We ran DFT (r2SCAN) on tetragonal SrFe<sub>2</sub>PdO<sub>5</sub> (P4/mbm) and found that its V/N is 11.7 Å^3/atom. We ran r2SCAN+rVV10 on cubic Tl<sub>3</sub>VSe<sub>4</sub> (I-43m) and found that its V/N is 28.9 Å^3/atom. When HoRhSi (I41md) is calculated with DFT (r2SCAN), the V/N is 19.4 Å^3/atom. When orthorhombic Cr<sub>2</sub>TiNbO<sub>8</sub> (Imm2) is calculated with r2SCAN+U, the V/N is 10.4 Å^3/atom. When ThHfBr8 (C2) is calculated with r2SCAN+rVV10, the V/N is 32.6 Å^3/atom. We ran r2SCAN+U+rVV10 on triclinic K<sub>3</sub>Mo<sub>2</sub>Br<sub>3</sub>Cl<sub>6</sub> (P1) and found that its V/N is 28.1 Å^3/atom. When cubic CrO<sub>2</sub> (Pa-3) is calculated with DFT (r2SCAN), the V/N is 8.7 Å^3/atom. Measurements on CrO2 (P42/mnm) find a volume of 9.50 Å³/atom (diffraction). When rhombohedral Li<sub>3</sub>Ni<sub>4</sub>O<sub>7</sub> (R3) is calculated with DFT (r2SCAN), the V/N is 8.4 Å^3/atom. We ran DFT (r2SCAN) on rhombohedral NaPdF<sub>6</sub> (R-3) and found that its V/N is 13.6 Å^3/atom. We ran r2SCAN+rVV10 on orthorhombic BaInAlSe<sub>4</sub> (Ama2) and found that its V/N is 29.9 Å^3/atom. We ran DFT (PBE) on rhombohedral LiAsF<sub>6</sub> (R-3) and found that its V/N is 13.1 Å^3/atom. When rhombohedral CsKH<sub>2</sub> (R-3m) is calculated with r2SCAN+rVV10, the V/N is 26.4 Å^3/atom. We ran r2SCAN+rVV10 on tetragonal RbIF<sub>4</sub> (I4/mcm) and found that its V/N is 20.3 Å^3/atom. We ran DFT (PBE) on orthorhombic Cs<sub>2</sub>AgVS<sub>4</sub> (Fddd) and found that its V/N is 32.8 Å^3/atom. When Cs2AgVS4 (Fddd) is measured, the volume is 30.87 Å³/atom (diffraction). We ran DFT (r2SCAN) on hexagonal Na<sub>2</sub>Nb<sub>3</sub>O<sub>6</sub> (P-62m) and found that its V/N is 12.3 Å^3/atom. When rhombohedral CoFe<sub>2</sub>GeO<sub>6</sub> (R3) is calculated with r2SCAN+U, the V/N is 9.9 Å^3/atom. When tetragonal Mn<sub>2</sub>Ni<sub>2</sub>GeAs (P-4m2) is calculated with DFT (PBE), the V/N is 14.6 Å^3/atom. When L21 Fe<sub>2</sub>MnGe is calculated with DFT (r2SCAN), the V/N is 12.1 Å^3/atom. We ran DFT (r2SCAN) on monoclinic AgCrF<sub>5</sub> (C2/c) and found that its V/N is 13.3 Å^3/atom. We ran DFT (r2SCAN) on rhombohedral Gd<sub>2</sub>Pt<sub>15</sub>In<sub>3</sub> (R-3m) and found that its V/N is 16.7 Å^3/atom. When Sr2MnO3Cl (P4/nmm) is calculated with DFT (r2SCAN), the V/N is 15.7 Å^3/atom. In experiments on it, the volume is 15.54 Å³/atom (diffraction). We ran PBE0 on monoclinic Sr<sub>3</sub>Sm<sub>2</sub>Zr<sub>4</sub>F<sub>28</sub> (Cm) and found that its V/N is 20.5 Å^3/atom. We ran DFT (r2SCAN) on cubic RbBa<sub>2</sub>IO<sub>6</sub> (Fm-3m) and found that its V/N is 17.1 Å^3/atom. When monoclinic BaThTi<sub>2</sub>O<sub>6</sub> (P2/c) is calculated with r2SCAN+U, the V/N is 12.9 Å^3/atom. When K2Li2PdH4 (I4/mmm) is calculated with DFT (r2SCAN), the V/N is 14.6 Å^3/atom. We ran DFT (r2SCAN) on Ca2PbCl6 (P-6) and found that its V/N is 23.4 Å^3/atom. When GdPtZn (Pnma) is calculated with DFT (PBE), the V/N is 20.2 Å^3/atom. We ran DFT (r2SCAN) on YNO4 (I41/amd) and found that its V/N is 10.8 Å^3/atom. We ran DFT (r2SCAN) on tetragonal Cs<sub>3</sub>Pb<sub>2</sub>F<sub>11</sub> (I4/mmm) and found that its V/N is 22.5 Å^3/atom. We ran DFT (r2SCAN) on cubic TiVN<sub>2</sub> (F-43m) (spin-paired calculation) and found that its V/N is 9.1 Å^3/atom. When monoclinic Li<sub>2</sub>MnCrS<sub>4</sub> (Pc) is calculated with DFT (PBE), the V/N is 20.5 Å^3/atom. When Li6RbSe3 (R-3m, rhombohedral) is calculated with DFT (r2SCAN), the V/N is 23.7 Å^3/atom.